In experiments on LiSrSb (Pnma), the volume is 27.29 Å³/atom (diffraction). DFT (PBEsol) predicts that LiSrSb (P-6m2, hexagonal) has an average volume per atom of 27.8 A^3/atom.

revTPSS gives TiNbWAl (P4mm, tetragonal) (pressurized to 7.5 GPa) an average volume per atom of 15.6 A^3/atom.

MGGAC predicts that lithium zinc orthophosphate (I-4, tetragonal) has a mh* (harmonic average over directions) of 2.852 mₑ.

BLYP predicts that MgY2ScN (P4/mmm, tetragonal) has a ΔEf of -0.87 eV atom⁻¹.

DFT (r2SCAN) predicts that Ba3Sr3As2PBr3 (Cm, monoclinic) has a lowest optical phonon frequency at Γ (imaginary shown as negative) of 61.14 cm-1, a mean clamped-ion dielectric constant of 5.138 and an isotropically averaged refractive index n(λ → ∞) of 2.267.

Experimentally, Sb (R-3m) has a volume of 30.21 Å³/atom (299 K, diffraction). DFT (PBEsol) gives rhombohedral Sb (R-3m) an average volume per atom of 30.0 A^3/atom.

EAM (force field) gives Co2Fe7 (P-31m, trigonal) a lowest optical phonon frequency at Γ (imaginary shown as negative) of 87.20 cm-1.

MACE-MPA-0 (machine-learned potential) predicts that La3FeBi (R3m, rhombohedral) has an elastic stiffness constant C11 of 64.51 GPa, an elastic stiffness constant C12 of 52.40 GPa, an elastic stiffness constant C13 of 28.70 GPa, an elastic stiffness constant C33 of 75.85 GPa and an elastic stiffness constant C44 of 8.97 GPa.

AM05 predicts that V2ZnN (P6_3/mmc, hexagonal) has an average volume per atom of 11.4 A^3/atom.

PET-OMat-S (machine-learned potential) predicts that ScAlGe (I4/mmm, tetragonal) has a lowest optical phonon frequency at Γ (imaginary shown as negative) of 103.3 cm-1.

PBEsol+D3(BJ)-ATM gives Cu2ZnBr4 (P-42m) a mh* (harmonic average over directions) of 0.842 mₑ, a modulus of rigidity (Hill average) of 12.60 GPa, an isotropic Young's modulus in the Voigt–Reuss–Hill (VRH) scheme of 33.68 GPa, an elastic stiffness constant C11 of 44.09 GPa and an elastic stiffness constant C12 of 27.72 GPa.

In experiments on TiSe2 (P-3m1), the volume is 21.80 Å³/atom (diffraction). GFN1-xTB (tight binding) gives TiSe2 (Fd-3m) an average volume per atom of 20.9 A^3/atom.

hybrid DFT (HSE06) gives Hf2AlN MAX phase an electronic DOS in a window of about ±0.2 eV centered on the Fermi energy of 0.307 states/eV per atom.

hybrid DFT (HSE06) gives SrPt3Ga2 (P6/mmm) an electronic DOS in a window of about ±0.2 eV centered on the Fermi energy of 0.224 states/eV per atom, a modulus of rigidity (Hill average) of 67.11 GPa, an isotropic Young's modulus in the Voigt–Reuss–Hill (VRH) scheme of 173.2 GPa, an elastic stiffness constant C11 of 217.4 GPa, an elastic stiffness constant C12 of 74.03 GPa and an elastic stiffness constant C13 of 97.95 GPa.

DFT (PBEsol) predicts that CsRbLi4Cl6 (C2/m, monoclinic) has a static dielectric constant ε0 of 12.1.

DFT (PBEsol) gives InGaPSb (Pmm2, orthorhombic) (biaxially strained by +1% in the (100) plane) a total energy per atom referenced to zero strain of 1.944 meV per atom and a mean in-plane normal stress in the tension-positive convention of 1.203 GPa.

evGW0@r2SCAN gives Ba2ZrGeO6 (Fm-3m, cubic) (keeping the Ba2ZrSnO6 lattice) a calculated energy gap of 5.13 eV.

DFT (PBEsol) predicts that CsK2Br3 (I4/mmm) has a speed of sound (shear waves, polycrystal) of 1.462 km/s and a Debye characteristic temperature from elastic data of 142.4 K.

HSEsol predicts that LaZrAs (P4/nmm, tetragonal) has an electronic DOS in a window of about ±0.2 eV centered on the Fermi energy of 0.658 states/eV per atom.

r2SCAN-L predicts that CaZnAl2 (R-3m, rhombohedral) has an electronic DOS in a window of about ±0.2 eV centered on the Fermi energy of 0.394 states/eV per atom and an average electron speed at the Fermi level of 6.442 10⁵ m/s.

SCAN+rVV10 predicts that KCsLiVTe4 (I-4, tetragonal) has an average electron effective mass of 1.38 mₑ.

TASK gives In2Sb2S3Se3 (R3m, rhombohedral) a calculated energy gap of 1.51 eV.

In the lab, unstrained Cu2ZnGeSe4 (tetragonal) shows a band gap of 1.63 eV. HISS gives stannite CZGeSe (I-42m, tetragonal) (biaxially strained by +2% in the (001) plane) a calculated energy gap of 1.33 eV.

DFT-LDA gives AsAt3 (R-3, rhombohedral) a mh* (harmonic average over directions) of 1.107 mₑ, a modulus of rigidity (Hill average) of 9.74 GPa, an isotropic Young's modulus in the Voigt–Reuss–Hill (VRH) scheme of 24.63 GPa, an elastic stiffness constant C11 of 36.32 GPa and an elastic stiffness constant C12 of 10.23 GPa.

DFT (PBEsol) gives NaLuPoTe (R3m, rhombohedral) (1/1 superlattice) a ΔEf of -1.10 eV atom⁻¹.

DFT (r2SCAN) gives MgScV2N (P4/mmm, tetragonal) a bulk resistivity × MFP, c direction of 10.76 10⁻¹⁶ Ω m².

DFT-LDA predicts that Pb3MgSe4 (R-3m, rhombohedral) has an average electron effective mass of 0.21 mₑ.

DFT (r2SCAN) predicts that Mg3Hf5ZrN3 (Cm, monoclinic) has a ΔEf of -0.94 eV atom⁻¹.

vdW-DF2 gives ZrTa2N (P4/nmm, tetragonal) a ΔEf of -0.93 eV atom⁻¹.

hybrid DFT (HSE06) predicts that BaCdOSe (P6_3mc, hexagonal) (biaxially strained by -0.75% in the (0001) plane) has a calculated energy gap of 2.66 eV.

DFT (PBEsol) predicts that BeZn3SeTe3 (Pmm2, orthorhombic) has a static dielectric constant ε0 of 10.9.

DFT (r2SCAN) gives Ti2HgI2Br2 (C2/m, monoclinic) a lowest optical phonon frequency at Γ (imaginary shown as negative) of 13.60 cm-1.